Calculated properties

orthorhombic K$_{3}$SbS$_{4}$, +2% isotropic strain within the (001) plane
functional: DFT-LDA
conduction-band effective mass: 0.46 m₀

C15 SrPt$_{2}$
functional: r²SCAN
Voigt-Reuss-Hill Poisson ratio ν$_{VRH}$: 0.316
isotropic aggregate V$_{P}$: 3.890 km/s
polycrystalline transverse sound velocity: 2.018 km/s
elastic-constant Debye temperature T$_{D}$: 247.4 K

ordered CsSn$_{0.5}$Ge$_{0.5}$Cl$_{3}$ (P4/m)
functional: GGA-PBEsol
ρ$_{calc}$: 3.591 g/cc
average nearest-neighbour interatomic distance: 2.851 Å
lattice parameter a: 7.570 Å
c: 5.405 Å
average distance from the Cl site to its 2 nearest neighbors: 2.688 Å

rock-salt TiC (Fm-3m)
functional: r²SCAN
remark: without LO-TO splitting
highest-frequency Γ mode without LO–TO splitting: 511 cm^-1

ReW$_2$NbS$_8$ (Pmm2), uniaxially strained by -0.8% along [001]
functional: GFN1-xTB (tight binding)
remark: doubtful: it relaxed to a cell whose proportions differ from the given one's by over 8%
harmonic mean of the directional hole effective masses: 1.269 m₀
strain energy per atom: 0.522 meV atom⁻¹
uniaxial stress (tension positive): -1.290 GPa

Sb$_{2}$Te$_{3}$, 2D form
functional: HSEsol
computed VBM–CBM gap: 0.95 eV

MoTaV$_2$P$_4$ (P-6m2), biaxially strained by -2% in the (0001) plane
functional: GGA-PBE
DOS within ~0.4 eV of E$_{F}$: 0.390 states/eV per atom
strain energy per atom: 10.33 meV atom⁻¹
mean biaxial stress (tension positive): -5.870 GPa

rhombohedral BiFeO$_{3}$ (R3c), +3% (0001) biaxial strain, out-of-plane dimension fixed
functional: GGA-PBEsol
largest atomic spin magnetic moment: 3.674 μ_B
mean biaxial stress (tension positive): 9.148 GPa
measured: unstrained BiFeO3 (R3c): ordered moment = 3.75 μB (for Fe)

CdSnO$_{3}$ (R32)
functional: r²SCAN
remark: doubtful
harmonic mean of the directional hole effective masses: 1.661 m₀

Fe3Co2Pd (Cmmm)
functional: GGA-PBE
formation energy: 0.02 eV/atom

ScBi$_{2}$FeO$_{6}$ (R3)
functional: GGA-PBEsol
remark: not the ground state; without LO-TO splitting
highest-frequency Γ mode without LO–TO splitting: 633 cm^-1

HfWZn$_{6}$ (P4/mmm)
functional: PW91
DOS within ~0.2 eV of E$_{F}$: 0.283 states/eV per atom

ordered PbZr$_{0.5}$Ti$_{0.5}$O$_{3}$ (P4mm)
functional: GGA-PBEsol
formation energy: -2.46 eV/atom

PbHfO$_{3}$ (Pbam), +0.5% strain applied along the [010] axis
functional: GGA-PBE
V/N: 14.3 Å^3/atom
measured: unstrained PbHfO3 (Pbam): volume = 14.12 Å³/atom (diffraction)

VWC$_{2}$ (Pmm2), in the TaWC$_{2}$ lattice
functional: LAK
computed VBM–CBM gap: 0.00 eV

ordered Hf$_{0.5}$Ti$_{0.5}$Si$_{0.5}$Ge$_{0.5}$ (Pmma)
functional: GGA-PBEsol
remark: doubtful: it includes the strain energy of another functional's geometry
formation energy: -0.51 eV/atom

NaNbSe$_{2}$ (P6$_{3}$/mmc), +2.4% (0001) biaxial strain, out-of-plane dimension fixed
functional: GGA-PBE
conduction-band effective mass: 0.57 m₀

GeHf2O6 (C222)
functional: r²SCAN
remark: doubtful
harmonic mean of the directional hole effective masses: 2.803 m₀

In2AsP (P3m1), -1% biaxial strain in the (0001) plane
functional: r²SCAN
strain energy per atom: 2.362 meV atom⁻¹
mean biaxial stress (tension positive): -1.416 GPa

beta-NaS, -0.5% strain applied along the [0001] axis
functional: GGA-PBE
V/N: 22.5 Å^3/atom
measured: unstrained NaS (R-3m): volume = 26.23 Å³/atom (diffraction)

ordered Hf$_{0.75}$Zr$_{0.25}$O$_{2}$ (I-42m)
functional: GGA-PBEsol
computed VBM–CBM gap: 4.39 eV

wurtzite InSb
functional: r2SCANh
computed smallest valence-to-conduction band gap at the same k-point: 0.603 eV
measured: InSb (sphalerite, F-43m): band gap = 0.17 eV (300 K, direct)

Ti$_{2}$SnCN$_{2}$ (P3m1)
functional: GGA-PBEsol
formation energy: -0.73 eV/atom

ScB$_{7}$P$_{8}$ (P-6m2)
functional: PET-MAD-S 1.6 (machine-learned potential)
remark: doubtful: it includes the strain energy of another functional's geometry
formation energy: 0.21 eV/atom

Pd$_{3}$P$_{2}$S$_{8}$ (P-3m1), -1.5% strain applied along the [1-100] axis
functional: GLLB-SC
conduction-band effective mass: 1.13 m₀

In$_{2}$AlAs$_{3}$ (I-4m2)
functional: DFT-LDA
C33: 91.08 GPa
C44: 42.09 GPa
Voigt-Reuss-Hill Poisson ratio ν$_{VRH}$: 0.286
empirical Vickers hardness estimate: 4.845 GPa
isotropic aggregate V$_{P}$: 4.573 km/s
polycrystalline transverse sound velocity: 2.502 km/s

InB5N5P (Cm)
functional: PBE+D3(BJ)
V/N: 12.5 Å^3/atom

In4S5Se (C2), +0.5% uniaxial strain along [100]
functional: DFT-LDA
longest In–X distance (X = first-shell neighbor): 2.738 Å
average transverse strain: -0.184 %

HfNbGe$_{2}$ (R-3m)
functional: r²SCAN
formation energy: -0.43 eV/atom

ScSbSe$_{2}$Te (R3m)
functional: SevenNet-l3i5+D3(BJ) (machine-learned potential)
K$_{0}$: 37 GPa

B2NAs (P-4m2), +0.5% biaxial strain in the (110) plane
functional: r²SCAN
remark: without LO-TO splitting
highest-frequency Γ mode without LO–TO splitting: 856 cm^-1

beta-Li$_{3}$VO$_{4}$, under 3 GPa
functional: GGA-PBE
remark: doubtful
harmonic mean of the directional hole effective masses: 2.818 m₀